Simulation summary

Ti₂NbHf₂C₅ [Imm2], (001) plane strained biaxially by +1% / PET-OMat-S (machine-learned potential) / strain-induced change in total energy 3.682 meV/atom / mean in-plane stress σ_∥ (positive = tensile) 5.128 GPa
Sr2PbTiO6 [P4mm], +3% shear strain between [110] and [001] / DFT-PBE / mean nearest-neighbour distance 2.096 angstrom / shortest Sr–X distance (X in the first shell) 2.515 angstrom
Na₅Cl₄Br [R3̄m], (0001) plane strained biaxially by -0.75% / PET-OMat-S (machine-learned potential) / volume 24 Å3/atom
CdHgSeTe [R3m] / MACE-MPA-0 (machine-learned potential) (remark: without LO-TO splitting) / highest-frequency Γ mode without LO–TO splitting 141 cm⁻¹
Pt₄SiGe₃ [Pm], (001) plane strained biaxially by +1% / optB88-vdW / volume 17 Å3/atom
Sc₂YN₃ [P3̄m1] / PBEsol0 (remark: doubtful: the step to a band edge, which was taken from another method's bands, may not hold here) / calculated minimum direct band gap 2.440 eV
Sc2O3 [C2/m], -1.2% uniaxial strain along [001] / DFT (r2SCAN) / volume 12 Å3/atom [experiment: unstrained Sc2O3 (Ia-3): volume 11.80 Å³/atom (diffraction)]
Ruddlesden-Popper Sr2ZrO4 [I4/mmm], +1.6% biaxial strain in the (001) plane / RPBE / volume 17 Å3/atom
WZ InP / BLYP / volume 28 Å3/atom [experiment: InP (F-43m): volume 25.27 Å³/atom (diffraction)]
Ni₂GeSi [Pmn2₁], (001) plane strained biaxially by +3% / DFT-PBEsol / calculated VBM–CBM gap 0.0 eV
WSeS [Cm], +2% biaxial strain in (001), no Poisson relaxation / PBE+D3(BJ) / strain-induced change in total energy 11.80 meV/atom / mean in-plane stress σ_∥ (positive = tensile) 4.971 GPa
GaN, (112̄0) plane strained biaxially by +2.4% / DFT (r2SCAN) / static dielectric constant ε_0 11 [experiment: unstrained GaN (P63mc): static permittivity 9 (300 K)]
Sn₂Ge₅Si₅ [P3m1], uniaxial [112̄0] strain of +3% / DFT-PBE / average strain perpendicular to the loading direction -0.587 %
NiPd₂Co [P4/mmm], (110) plane strained biaxially by -1.5% / DFT (LDA) / electronic density of states near the Fermi level (within about 0.2 eV) 1.554 states/eV per atom / spin polarization ratio near the Fermi energy -78.59 % / largest single-site spin moment (m_max) 1.911 μB
4H-SiC [P6₃mc], starting from the P63mc structure / PET-OMat-S (machine-learned potential) / energy per atom referenced to the P3m1 structure 0.71 meV/atom
marcasite-type RuAs₂, uniaxial [010] strain of +1.5% / DFT (r2SCAN) / average electron effective mass 0.78 mₑ
SnCaO₂ [P4mm] / DFT (r2SCAN) / volume 18 Å3/atom
Ge₃Si₃N₈ [Cc], (100) plane strained biaxially by -1.5% / DFT-PBEsol / lattice constant a 8.109 angstrom / lattice parameter b 13.62 angstrom / cell length c 5.689 angstrom / density 4.377 g/cm^3 / mean nearest-neighbour distance 1.759 angstrom / shortest N–X distance (X in the first shell) 1.727 angstrom
Fe5Co2Ni3 [P2/m], +2% uniaxial strain along [010], other dimensions held / DFT-PBE / electronic density of states near the Fermi level (within about 0.2 eV) 0.938 states/eV per atom / spin polarization ratio near the Fermi energy -50.54 % / largest single-site spin moment (m_max) 2.605 μB
NbHfCN [C2] / DFT-PBEsol / electronic density of states near the Fermi level (within about 0.4 eV) 0.317 states/eV per atom / energy difference ΔE with respect to the R3m ordered configuration -2.516 meV/atom
VMoSe₄ [Pc], using the ZrVSe₄ cell parameters / DFT-PBEsol / mean nearest-neighbour distance 2.534 angstrom / avg. NN distance at the Mo site (7 neighbors) 2.622 angstrom
Ti2CrN3 [P-3m1] / MACE-MPA-0 (machine-learned potential) / elastic stiffness constant C44 157.1 GPa / Poisson's ratio (Hill) 0.271 / aggregate compressional wave velocity V_P 8.524 km s⁻¹ / transverse wave speed c_T in a polycrystalline solid 4.780 km s⁻¹ / Debye characteristic temperature from elastic data 758.7 K
In₂AsSb [P3m1] / DFT-PBEsol / E_f -0.1 eV atom⁻¹
BaSrO2 [R-3m], +0.75% shear strain between [0001] and [11-20] / DFT (LDA) / strain-induced change in total energy 0.185 meV/atom / σ_shear 0.438 GPa